DFT results

HSE06 predicts that La2CoNiC (P4/mmm, #123) has a calculated energy gap of 0.00 eV.

rVV10 gives monoclinic C<sub>6</sub>H<sub>18</sub>Br<sub>2</sub>N<sub>2</sub>Pd (C2/m) (remark: doubtful) a conduction-band effective mass of 0.65 mₑ.

r²SCAN predicts that cubic Pb<sub>2</sub>FeNbO<sub>6</sub> (Fm-3m) (remark: not the ground state) has a mass density of 8.558 g cm⁻³, an avg. NN distance r<sub>NN</sub> of 2.157 Å, a unit-cell parameter a of 7.998 Å and a mean distance between the iron site and the 6 closest atoms of 2.013 Å. Measurements on PbNb0.5Fe0.5O3 (alloy, rhombohedral perovskite, R3m) find a density of 8.47 g/cm³ (ceramic, 298 K, X-ray density, X-ray diffraction).

mBEEF gives θ-Al<sub>2</sub>O<sub>3</sub> (C2/m) (+2.25% shear strain between [100] and [010]) a hole conductivity effective mass (directional harmonic mean) of 4.465 mₑ, an energy difference ΔE with respect to the unstrained lattice of 2.034 meV/atom and a tangential stress of 3.082 GPa.

r²SCAN gives hexagonal ordered Si<sub>0.5</sub>Sn<sub>0.5</sub> (P6<sub>3</sub>mc) a G<sub>Hill</sub> of 42.38 GPa, a modulus of elasticity (Hill average) of 104.2 GPa, a stiffness matrix element C11 of 125.9 GPa, a stiffness matrix element C12 of 38.82 GPa and a stiffness matrix element C13 of 27.02 GPa.

PET-OMat-S (machine-learned potential) predicts that trigonal InBP<sub>2</sub> (P3m1) (-1.5% biaxial strain in the (0001) plane) has an atomic volume of 17.8 Å³/atom.

MS-PBEl gives Co4Fe3Ni (P-4m2) (at 3 GPa) a density of states within about 0.2 eV of the Fermi energy of 0.613 states/eV per atom, a degree of spin polarisation around E<sub>F</sub> of -53.84 % and a maximum local spin moment of 2.728 Bohr magnetons.

GGA-PBEsol gives hcp Lu a mass density of 10.56 g cm⁻³, an avg. NN distance r<sub>NN</sub> of 3.333 Å, a unit-cell parameter a of 3.446 Å, a lattice parameter c of 5.349 Å and an average distance from the Lu site to its first coordination shell of 3.333 Å. When it is measured, the density is 9.835 g/cm³ (hcp, 298 K) and a = 3.503 Å.

GGA-PBEsol gives RbKCl2F12 (R-3) a calculated minimum direct band gap of 3.331 eV.

mBEEF predicts that rhombohedral Pb<sub>3</sub>Hg<sub>2</sub>Se<sub>5</sub> (R-3m) has a density of states within about 0.2 eV of the Fermi energy of 0.062 states/eV per atom.

HSE06+D3 gives trigonal InGa<sub>7</sub>Te<sub>3</sub>Se<sub>5</sub> (P3m1) (-1.5% biaxial strain in the (0001) plane) a calculated minimum direct band gap of 0.984 eV, an energy difference ΔE with respect to the unstrained lattice of 4.430 meV/atom and an average in-plane stress (tensile positive) of -1.614 GPa.

PET-OMat-S (machine-learned potential) predicts that monoclinic La<sub>2</sub>Pd<sub>4</sub>Pt<sub>2</sub>Ga (C2/m) has an atomic volume of 19.5 Å³/atom.

r²SCAN gives hexagonal AuCuFe<sub>2</sub>O<sub>4</sub> (P-6m2) (+2.4% biaxial strain in the (0001) plane, other dimensions held) a maximum local spin moment of 4.113 Bohr magnetons and an average in-plane stress (tensile positive) of 6.668 GPa.

r²SCAN gives rhombohedral TiBi<sub>2</sub>FeO<sub>6</sub> (R-3) (-1.5% biaxial strain in the (0001) plane) a total magnetic moment per atom of 0.40 Bohr magnetons per atom.

r²SCAN predicts that V2Mn2C3 (C2/m) has a density of states within about 0.2 eV of the Fermi energy of 0.368 states/eV per atom, a degree of spin polarisation around E<sub>F</sub> of -16.22 % and a maximum local spin moment of 2.990 Bohr magnetons.

TASK predicts that triclinic FeMn<sub>3</sub>Pt<sub>3</sub> (P1) has a density of states within about 0.4 eV of the Fermi energy of 0.590 states/eV per atom and a maximum local spin moment of 4.085 Bohr magnetons.